First-principles data

formula  symmetry  system  theory  remark  result  lab value
HfZr3N4  P-3m1  -  PBEsol  -  cell parameter a 3.153 Å; c 21.71 Å; density 9.028 g cm⁻³; mean NN distance 2.265 Å; shortest bond length from Hf to its first coordination sphere 2.252 Å; longest Hf bond length in the first coordination shell 2.254 Å  -
K2HfCl6  Fm-3m  -  PET-OMat-S+D3(BJ) (machine-learned potential)  -  mean atomic volume 27.4 Å3/atom  -
W2MoS5Se  Cm  +2% uniaxial strain along [010]  GFN1-xTB (tight binding)  -  hole effective mass m_h* harmonically averaged over directions 0.996 mₑ  -
HfPbGeSiO8  P-1  -  LDA  -  hole effective mass m_h* harmonically averaged over directions 1.623 mₑ  -
ordered Ge0.75Si0.25  P-4m2  -  LDA  -  bulk elastic modulus 79 GPa  -
Pb3NSb  Pm-3m  -  MACE-MPA-0 (machine-learned potential)  -  lowest zone-center optical phonon frequency (negative if imaginary) -206.6 cm⁻¹  -
PtPdNi2Si2Ge2  Pm  -  PET-OMat-S (machine-learned potential)  -  mean atomic volume 14.5 Å3/atom  -
SnSSe  -  freestanding sheet  GLLB-SC  -  electron effective mass 0.37 mₑ  -
FeCo4  I4/mmm  -2% uniaxial strain along [100]  MEAM (force field)  -  mean atomic volume 11.2 Å3/atom  -
trigonal Se  P3221  +1.6% biaxial strain in the (10-10) plane  PBE+D3(BJ)  -  mean atomic volume 24.5 Å3/atom  unstrained Se (P3221): volume 27.10 Å³/atom (diffraction)
ordered GeS0.5Se0.5  P21/m  -  GW (G₀W₀@PBE)  -  theoretical E_g 1.23 eV  GeS0.5Se0.5 (alloy, Pnma): band gap 1.38 eV (polarised absorption and photoreflectance)
HfSSe  R3m  -  PBE+D3(BJ)  -  ΔH_f -1.33 eV per atom  -
cubic BaCl2  Fm-3m  +0.5% uniaxial strain along [001]  LDA  without LO-TO splitting  maximum zone-center phonon frequency (no LO-TO splitting) 175 cm⁻¹  -
HfSnS4  C2/m  -3.6% uniaxial strain along [001]  PBE+D3(BJ)  -  mean atomic volume 21.9 Å3/atom  -
tetragonal SrZrO3  I4/mcm  -  LDA  doubtful: it includes the strain energy of another functional's geometry  E − E(Imma) 6.54 meV/atom  -
HfSnCl8  P2  -4.5% uniaxial strain along [100], other dimensions held  PBE+D3(BJ)  -  theoretical E_g 2.44 eV  -
In4As3P  P-43m  +0.75% uniaxial strain along [001]  CHGNet 0.3.0 (machine-learned potential)  -  energy relative to the unstrained structure -0.025 meV/atom; uniaxial stress (tension positive) -0.017 GPa  -
MgSb2O6  P42/mnm  -  PBE  -  theoretical minimum direct energy gap 1.027 eV  optical gap 4.3 eV (powder, optical)
SbNbS4  P3m1  on the lattice of SbVS4  PBE+D3(BJ)  -  mean NN distance 2.537 Å; mean bond length between the Nb site and its 6 nearest neighbours 2.491 Å  -
alpha-WP2  -  -  PBE  -  ΔH_f -0.38 eV per atom  -
K2SnF6  P-3m1  -  PBE  -  arithmetic mean of the Voigt and Reuss shear moduli 9.25 GPa; VRH-averaged elastic modulus E 24.65 GPa; stiffness matrix element C11 46.70 GPa; stiffness matrix element C12 17.89 GPa; stiffness matrix element C13 14.65 GPa  -
HfTa2  Fd-3m  -  r2SCAN  -  theoretical E_g 0.00 eV  -
low quartz (SiO2)  -  +2.4% biaxial strain in the (10-10) plane  non-SCC DFTB (tight binding)  -  mean atomic volume 12.9 Å3/atom  unstrained SiO2 (P3121): volume 12.56 Å³/atom (diffraction)
zinc-blende AlSb  -  -3.6% biaxial strain in the (001) plane  PBE  -  mean atomic volume 29.0 Å3/atom  unstrained AlSb (F-43m): volume 28.86 Å³/atom (diffraction)